Calculated properties

| Crystal | Space group | System | Method | Remark | Result | experiment |
|---|---|---|---|---|---|---|
| PtSi | P213 | on the lattice of CoSi | GGA-PBEsol | doubtful | density of states within about 0.2 eV of the Fermi level 0.235 states/eV per atom | - |
| palladium silicide (Pd2Si) | P63/mmc, no. 194 | pressure: 10 GPa | GGA-PBEsol | - | density of states within about 0.2 eV of the Fermi level 0.422 states/eV per atom | - |
| MoReS2Se2 | - | sheet | GGA-PBEsol | - | density of states within about 0.2 eV of the Fermi level 0.474 states/eV per atom | - |
| Hf3V2N5 | Immm, no. 71 | cell parameters taken from Ti3V2N5 | r²SCAN | - | density of states within about 0.2 eV of the Fermi level 0.604 states/eV per atom | - |
| Pd2CuAl | P-6m2, no. 187 | pressure: 4 GPa | rev-vdW-DF2 | - | density of states within about 0.2 eV of the Fermi level 0.499 states/eV per atom | - |
| Co2PBr | P3m1, no. 156 | - | DFT-LDA | doubtful | density of states within about 0.2 eV of the Fermi level 0.579 states/eV per atom; spin polarisation near the Fermi level -29.37 % | - |
| Cr2AlAs | P21, no. 4 | +3% (100) biaxial strain | GGA-PBE | doubtful | density of states within about 0.2 eV of the Fermi level 0.768 states/eV per atom; spin polarisation near the Fermi level 10.66 %; largest spin moment on one atom 1.594 μB | - |
| Ge2SiC | P3m1, no. 156 | pressure: 1.5 GPa | r²SCAN | - | density of states within about 0.2 eV of the Fermi level 0.381 states/eV per atom; mean Fermi velocity 6.893 10⁵ m/s | - |
| Zr2Ir | I4/mcm, no. 140 | +1% equibiaxial strain in (001), other strain components zero | GGA-PBEsol | - | density of states within about 0.2 eV of the Fermi level 1.198 states/eV per atom; energy relative to the unstrained cell 4.372 meV/atom; mean in-plane stress, positive in tension 3.572 GPa | - |
| 1T-vanadium disulfide | - | cell parameters taken from TiS2 | DFT-LDA | - | density of states within about 0.2 eV of the Fermi level 0.662 states/eV per atom; mean Fermi velocity 1.841 10⁵ m/s; spin polarisation near the Fermi level 26.04 %; largest spin moment on one atom 0.769 μB | - |
| AuAgSn3 | C2 | +3.6% shear strain between [001] and [010] | PBE+D3(BJ) | - | density of states within about 0.2 eV of the Fermi level 0.372 states/eV per atom | - |
| MnRu4 | R-3m, no. 166 | - | GGA-PBE | - | density of states within about 0.2 eV of the Fermi level 1.276 states/eV per atom | - |
| W3Ag | Cmmm, no. 65 | - | r2SCAN+rVV10 | - | density of states within about 0.2 eV of the Fermi level 0.578 states/eV per atom; mean Fermi velocity 5.529 10⁵ m/s | - |
| ScTaSb2Cl2 | P2/m | - | PBE+rVV10L | - | density of states within about 0.2 eV of the Fermi level 0.497 states/eV per atom | - |
| face-centered cubic iridium | - | pressure: 3 GPa | GGA-PBE | - | density of states within about 0.2 eV of the Fermi level 0.960 states/eV per atom; mean Fermi velocity 7.592 10⁵ m/s; Drude plasma energy (mean over directions) 10.45 eV; resistivity times mean free path, ρλ (mean over directions) 3.729 10⁻¹⁶ Ω m² | Ir (Fm-3m): product of resistivity and mean free path 3.8 10⁻¹⁶ Ω m² (film, 295 K, by Fuchs' model, Fuchs-Sondheimer fit of resistivity against thickness) |
| FeSiAs | F-43m, no. 216 | - | DFT-LDA | - | density of states within about 0.2 eV of the Fermi level 0.677 states/eV per atom; mean Fermi velocity 3.885 10⁵ m/s | - |
| Zn2TiMnO6 | P4/mmm | - | AM05 | not the ground state; doubtful | density of states within about 0.2 eV of the Fermi level 0.117 states/eV per atom; spin polarisation near the Fermi level 63.62 % | - |
| TiNbSi4 | F222, no. 22 | - | WC | - | density of states within about 0.2 eV of the Fermi level 0.263 states/eV per atom | - |
| rutile vanadium dioxide | P42/mnm, no. 136 | +2.25% (110) biaxial strain | GGA-PBEsol | - | density of states within about 0.2 eV of the Fermi level 0.544 states/eV per atom; spin polarisation near the Fermi level 95.22 %; largest spin moment on one atom 1.077 μB; energy relative to the unstrained cell 17.03 meV/atom; mean in-plane stress, positive in tension 12.38 GPa | - |
| W6IrPt | P4/mmm | - | BLYP | - | density of states within about 0.2 eV of the Fermi level 0.930 states/eV per atom | - |
| CdSnTe2 | P4mm, no. 99 | - | TPSS | - | density of states within about 0.2 eV of the Fermi level 0.366 states/eV per atom | - |
| hexagonal vanadium disilicide | - | -2.4% strain along the [11-20] axis, no transverse cell relaxation | GGA-PBE | - | density of states within about 0.2 eV of the Fermi level 0.588 states/eV per atom; energy relative to the unstrained cell 9.263 meV/atom; uniaxial stress, positive in tension -9.905 GPa | - |
| theta-Al2Cu | I4/mcm | +3% biaxial strain in the (001) plane, other dimensions held | GGA-PBEsol | doubtful: the k-mesh, or the interpolation on it, may be too coarse | density of states within about 0.2 eV of the Fermi level 0.335 states/eV per atom | - |
| rutile-type tungsten dioxide | - | - | GGA-PBEsol | - | density of states within about 0.2 eV of the Fermi level 0.296 states/eV per atom | - |
| ordered Hf0.5Zr0.5C | R-3m, no. 166 | - | DFT-LDA | - | density of states within about 0.2 eV of the Fermi level 0.151 states/eV per atom; mean Fermi velocity 5.836 10⁵ m/s | - |
| nickel monosilicide (NiSi) | P63/mmc, no. 194 | initialized in the NiAs-type phase | GGA-PBEsol | - | density of states within about 0.2 eV of the Fermi level 0.419 states/eV per atom; mean Fermi velocity 7.254 10⁵ m/s; energy relative to the P213 structure 17.16 meV/atom | - |
| ordered PbGe0.5Sn0.5 | P3m1, no. 156 | - | DFT-LDA | - | density of states within about 0.2 eV of the Fermi level 0.379 states/eV per atom | - |
| W3Mo5 | C2/m | +4.5% shear strain between [001] and [010] | DFT-LDA | - | density of states within about 0.2 eV of the Fermi level 0.543 states/eV per atom | - |
| ZrTa4C5 | C2/m, no. 12 | +2.4% (001) biaxial strain | r²SCAN | - | density of states within about 0.2 eV of the Fermi level 0.289 states/eV per atom; mean in-plane stress, positive in tension 15.23 GPa | - |
| Ba2SbNbO6 | Amm2, no. 38 | pressure: 7.5 GPa | rev-vdW-DF2 | - | density of states within about 0.2 eV of the Fermi level 0.216 states/eV per atom | - |
| 2H-vanadium diselenide | - | cell parameters taken from TaSe2 | PBE+D3(BJ) | doubtful | density of states within about 0.2 eV of the Fermi level 0.299 states/eV per atom; spin polarisation near the Fermi level -43.54 % | - |
| lanthanum ferrite (LaFeO3) | R-3c, no. 167 | pressure: 12 GPa | SCAN | - | density of states within about 0.2 eV of the Fermi level 0.365 states/eV per atom; spin polarisation near the Fermi level -48.29 %; largest spin moment on one atom 3.167 μB | LaFeO3 (orthorhombic perovskite, Pnma) at ambient pressure: ordered moment 4.6 μB (for Fe) |